Pb on the In site (PbIn) (site 2 of 3) in In3Ga4P7 [P1, triclinic] (substituted fraction x = 1/6) was studied in DFT-PBEsol, where its substitution energy E_sub equals 1.6 eV.

Within revPBE+D3(BJ), a 2D sheet of Ge4H is found to have a calculated bandgap energy of 0.2 eV.

Within r2SCAN+D3(BJ), Bi2InSbS6 [Cm, monoclinic] is found to have a ΔH_f of -0.5 eV atom⁻¹.

In experiments on the (110) surface of TiO2 (P42/mnm), the ionisation energy is 8 eV ((110) face). Within r2SCANh, the (110) surface plane of rutile (titania) (d_slab = 16.2 Å) is found to have a VBM depth below vacuum of 8.2 eV.

The (010) surface plane of Nb2AsP [Pc, monoclinic] (d_slab = 4.8 Å) was studied in DFT-PBE, where its surface energy equals 1.7 J/m².

A neutral Ge-site vacancy (VGe) (next to 1 Ge and 3 Si) in Ge2Si3 [C2/m, monoclinic] (simulation box of 30 atoms) was studied in HSE03 (remark: doubtful), where its M_tot per cell equals 0.500 μB and its max. atomic spin moment m_s equals 0.112 μB.

Br on the S site (BrS) (site 1 of 4) in Hf3ZrS8 [C2/m, monoclinic] (doped with 12.5% bromine) was studied in DFT-HSE06, where its calculated largest E_g near the Fermi energy equals 1.191 eV and its calculated gap between the highest occupied and lowest unoccupied levels equals 0.000 eV.

The (100) surface plane of NiFe [Pmmn, orthorhombic] (d_slab = 6.3 Å) was studied in DFT-PBEsol, where its magnetic moment equals 1.7 μB per atom.